DFT results

r²SCAN+rVV10 gives ZnBrCl (Pmm2) a volume of 26.0 Å³/atom. DFT (r2SCAN) gives wadsleyite (Mg2SiO4) a volume of 9.6 Å³/atom. In experiments on it, the volume is 9.63 Å³/atom (diffraction). r²SCAN+rVV10 predicts that Na2Te7 (R-3) has a volume of 34.8 Å³/atom. r²SCAN+U predicts that NiCoMnO6 (P312) has a volume of 10.6 Å³/atom. DFT (r2SCAN) predicts that CePtAl4Si2 (P4/mmm) has a volume of 18.1 Å³/atom. r²SCAN+rVV10 predicts that Ba4HgCdP4 (Cm) has a volume of 30.2 Å³/atom. DFT (r2SCAN) gives LiY2B6 (P2/m) a volume of 10.9 Å³/atom. DFT (r2SCAN) gives LaIr3Be2 (P6/mmm) a volume of 15.1 Å³/atom. r²SCAN+U predicts that Cr2Ta4O13 (C2/m) has a volume of 13.0 Å³/atom. DFT (PBE) predicts that TaSe2 (Pnnm) has a volume of 21.5 Å³/atom. In experiments on TaSe2 (P63/mmc), the volume is 21.67 Å³/atom (diffraction). r²SCAN+U gives LiAl3Cr2O8 (Imm2) a volume of 9.4 Å³/atom. DFT (r2SCAN) predicts that La2AlGe2 (Amm2) has a volume of 25.0 Å³/atom.